Formula, Space group, Case, Method, Calculated bandgap energy [eV], measured
YScF6, Fm-3m, -, hybrid DFT (HSE06), 9.41, -
PdNi3, Pmmm, "(110)-oriented surface, 8.3 Å thick film", DFT (r2SCAN), 0.00, -
Sn2Ge6S3Se5, Pm, -, DFT (LDA), 0.51, -
CdCl2-type magnesium chloride, -, "nanosheet, 1L nanosheet", DFT (LDA), 5.88, bulk MgCl2 (R-3m): band gap 7.5 eV (estimated from Cl K X-ray emission and absorption spectra)
chalcostibite copper antimony disulfide, -, -, hybrid DFT (HSE06), 1.64, "optical gap 1.4 eV (taken as an indirect edge, at an unstated temperature, by diffuse reflectance, on a powder)"
ordered Zr0.2Ti0.8N, I4/m, "(001)-oriented surface, 4.3 Å thick film", DFT (PBE), 0.00, -
SnPtS2Se2, C2/m, "nanosheet, 1L nanosheet", HSE06@PBE, 1.46, -
CoCuAl3, P3m1, -, optB86b-vdW, 0.00, -
alpha-sodium molybdate, -, -, HSE06@PBE, 6.21, "optical gap 4.57 eV (absorption edge from [F(R)hv]^2 plot, UV-Vis diffuse reflectance)"
silicon, -, "(001)-oriented surface, 8.2 Å thick hydrogen-passivated film", HSE06@PBE, 2.14, "bulk Si (diamond structure, Fd-3m): band gap 1.12 eV"
ZrSnS4, P2/m, "sheet, 5 layers", r²SCAN+rVV10, 0.38, -
AgCuAl, Imm2, "(010)-oriented surface, 6.3 Å thick film", DFT (PBEsol), 0.00, -
ordered SnS0.5Se0.5, Pmc21, -, rev-vdW-DF2, 0.62, -
NbIr3, -, "(111) film, about 9 Å thick, with Rh for the outermost Ir", WC, 0.00, -
MgHg2Te3, I-4m2, "(100)-oriented surface, 9.2 Å thick film", HSE06@PBE, 1.66, -
titanium dioxide(B), -, "(100)-oriented surface, 5.9 Å thick film", DFT (PBE), 3.34, "TiO2 (TiO2 (B), C2/m): band gap 3.0 eV (n-type)"
LuOBiS2, P4/nmm, -, HSE06@PBE, 1.13, -
cubic strontium disilicide, -, "(001)-oriented surface, 9.8 Å thick film", hybrid DFT (HSE06), 0.00, "bulk SrSi2 (P4332): band gap 0.04 eV (polycrystal, electrical transport)"
CdI2-type hafnium disulfide, -, "nanosheet, layer count 2", hybrid DFT (HSE06), 1.94, "bulk HfS2 (P-3m1): band gap 2.06 eV (20 K, transmittance and thermoreflectance)"
TiGeSi, -, "film with its surfaces parallel to the (010) planes, film thickness ~9 Å, plane indexed on the ordered lattice", WC, 0.00, -
LaAl4, I4/mmm, -, MS2, 0.00, -
germanium disulfide, P42/nmc, "nanosheet, layer count 4", DFT (r2SCAN), 1.56, "bulk GeS2 (amorphous): optical gap 3.07 eV (298 K, Tauc gap)"
cadmium chloride, R-3m, "nanosheet, 1L nanosheet", LDA (VWN), 3.71, "bulk CdCl2 (R-3m): band gap 6.4 eV (single crystal, near-normal-incidence reflectance)"
Al3BAs4, R3m, -, rSCAN, 0.65, -